Simulation summary

With HSE, we obtain for rutile-type CaBr₂ in No. 136 a calculated smallest direct gap of 5.69 eV, a ρ_calc of 3.23 g cm⁻³ and an energy above the convex hull of competing phases of 17 meV atom⁻¹. As measured, CaBr2 (Pnnm) has a density of 3.35 g/cm³ (298 K). With r²SCAN, we obtain for Co12Pt17 in I-43m a largest atomic magnetic moment of 2.23 μB, a μ_0M_s of 0.93 T, a modulus of the electron spin polarization P(EF) of 55 % and a ferromagnetic stabilization energy relative to the lowest competing magnetic order of 50 meV per magnetic atom. Calculations on PbSi₂O₆ in No. 162 with G0W0@r2SCAN, before the exciton yield a calculated QP gap Eg (G₀W₀, no e–h interaction) of 3.27 eV. Calculations on the (110) surface of La3RuN5 in I4/mcm with r2SCAN+rVV10 yield an E_surf of 1.31 J/m^2. With r²SCAN, we obtain for HgS in No. 15 an average volume per atom of 25.9 Å³ per atom. Experimentally, HgS (F-43m) has a volume of 25.05 Å³/atom (diffraction). Calculations on KBa₃Hf₂Nb₂O₁₂ in No. 166 with r2SCAN+rVV10 yield a calculated E_gap of 0.00 eV. Calculations on rhombohedral KNbO₃ in No. 160 with r²SCAN yield a max. k_t² of 56.2 %, a largest e33 over all crystal orientations of 7.36 C/m2, a largest transverse piezoelectric stress coefficient e31,f of a film clamped in plane of 14.77 C/m2, a maximum piezoelectric voltage constant g33 of 114.0 mV m/N, a maximum energy harvesting figure of merit e31,f²/ε of 135.5 GPa and a hydrostatic charge constant (dh) of 21.4 pC/N. With r²SCAN, we obtain for the (111) surface of Ir₂Si in No. 225 a work function of 5.21 eV. With r2SCAN+rVV10, we obtain for Si₃As₄ in No. 121 a ρ_calc of 4.23 g cm⁻³, an energy above the convex hull of competing phases of 53 meV atom⁻¹ and an atomization energy per atom of 3.87 eV atom⁻¹. With r²SCAN, we obtain for Zr3S2 in P63/mmc a formation enthalpy of -1.48 eV atom⁻¹. With HSE, we obtain for InAlN₂ in No. 122 (temperature: 300) a lattice thermal conductivity along the c axis at room temperature (BTE, HSE06) of 54.43 W m⁻¹ K⁻¹. Calculations on In₄ZrTiSe₁₀ in No. 1 with G0W0@r2SCAN yield an onset of fast impact ionization (II) by conduction electrons in one-shot GW of 4.2 eV, an onset energy of fast impact ionization for holes (G0W0) of 2.8 eV, a one-shot GW lifetime of electrons 15 eV above the bottom of the conduction band of 0.54 fs and a calculated G0W0 quasiparticle gap used in the ionisation rate calculation of 1.22 eV. Calculations on D019 Ni₃Sn with r²SCAN yield a G of 75 GPa and a Young's modulus of 199 GPa. With HSE06+D3, we obtain for SnSb₂Se in No. 160 an average volume per atom of 27.7 Å³ per atom. With r2SCAN+rVV10 with independent particles and G0W0's gap, at long wavelengths, we obtain for NaGaSb₄ in No. 22 a long-wavelength birefringence in the independent-particle approximation of 1.006 and an independent-particle refractive index in the long-wavelength limit of 3.83. Calculations on VF4 in Pmna with r2SCAN+U+rVV10 yield a 4-phonon to total scattering rate ratio τ_4ph⁻¹/τ_tot⁻¹ for heat-carrying modes (phonon BTE, r2SCAN+U, 300 K) of 21.1 % and a phonon mean free path at 50% cumulative lattice thermal conductivity at room temperature (BTE, r2SCAN+U) of 10.9 nm. Calculations on BeGeP₂ in No. 26 with TASK yield a calculated min. direct gap minus Eg (TASK mGGA) of 0.65 eV. Calculations on ZrGeO4 in I41/amd (temperature: 300) with r²SCAN yield a maximum directional lattice thermal conductivity at room temperature from the Boltzmann transport equation with r2SCAN of 15.59 W m⁻¹ K⁻¹, a r2SCAN-BTE orientationally averaged lattice thermal conductivity at room temperature in the isotopically pure limit of 14.05 W m⁻¹ K⁻¹, a relative weight of four-phonon processes in the scattering of heat-conducting phonons at room temperature (r2SCAN Boltzmann transport) of 4.9 %, a phonon mean free path at which the normalized cumulative κL reaches 0.5 (BTE with r2SCAN, T = 300 K) of 36.1 nm, a phononic thermal conductivity κph parallel to the crystallographic a axis at room temperature from the BTE at the r2SCAN level of 12.94 W m⁻¹ K⁻¹ and a κ_lat,b (300 K, BTE, r2SCAN) of 12.94 W m⁻¹ K⁻¹. With TASK, we obtain for W₃MoB₄Se₁₁S in No. 164 a calculated E_gap of 1.59 eV. With r²SCAN, we obtain for Hf2Ti2N5 in Cmcm a ρ_calc of 8.93 g cm⁻³, an energy above the convex hull of competing phases of 41 meV atom⁻¹, an atomization energy per atom of 6.93 eV atom⁻¹ and a total DOS at the Fermi energy of 0.15 per eV per atom. Calculations on Y₄HgMo₃O₁₆ in No. 13 with HSE yield a calculated smallest direct gap of 2.87 eV. With r²SCAN, we obtain for YSc₂N in No. 194 a magnetic moment per atom of 0.00 μB per atom. With r2SCAN with independent particles and HSE06's gap, at long wavelengths, we obtain for Cs₂AuPO₄ in No. 12 (gap: HSE06, wavelength: 589, thickness: 500) an independent-particle refractive index in the long-wavelength limit of 1.77 and a long-wavelength birefringence in the independent-particle approximation of 0.208. Calculations on MgCN₂ in No. 122 with HSE yield a calculated smallest direct gap of 5.18 eV, a ρ_calc of 3.55 g cm⁻³ and an energy above the convex hull of competing phases of 508 meV atom⁻¹. Calculations on PtSnSb₂ in No. 2 with r2SCAN+rVV10 yield a magnetic moment per atom of 0.00 μB per atom. Calculations on LiCuO2 in I41/amd with r2SCAN+U yield a G of 59 GPa and a Young's modulus of 146 GPa. With r²SCAN, we obtain for KSrI₃ in No. 161 a calculated smallest direct gap of 4.72 eV. With GGA-PBEsol, we obtain for TiVC₂ in No. 166 a formation enthalpy of -0.73 eV atom⁻¹. With Meep, on r2SCAN with the gap of HSE06, we obtain for InSnO₂ in No. 139 an extinction ratio of the wire grid at 248 nm of 31.4 dB and a transmission of the wire grid at 248 nm of 45 %. Calculations on LiV₃O₈ in No. 11 (temperature: 300) with Boltzmann equation in PET-MAD, on a structure that the potential relaxed and DFT didn't yield an avg. phonon linewidth/frequency (300 K, BTE, ML potential) of 23.07 %. Calculations on Li₇V₂O₆F₃ in No. 12 with harmonic phonons (r2SCAN+U, with PBEsol+U's Born charges) yield a r2SCAN+U frequency of the lowest zone-center optical mode (imaginary reported as negative) of 145 1/cm, a r2SCAN+U maximum zone-center phonon frequency without the nonanalytic correction of 705 1/cm, a lowest phonon frequency at cell-doubling wave vectors (r2SCAN+U, negative if imaginary) of 74 1/cm, a wavenumber of the largest imaginary mode at the r²SCAN+U level (written as negative, 0 if absent) of 0 1/cm, an upper limit of the r²SCAN+U phonon spectrum of 789 1/cm and a ⟨ωph⟩ (r2SCAN+U) of 372 1/cm. With r2SCAN+rVV10, we obtain for RbKNaAlH₂F₄ in No. 131 a magnetic moment per atom of 0.00 μB per atom.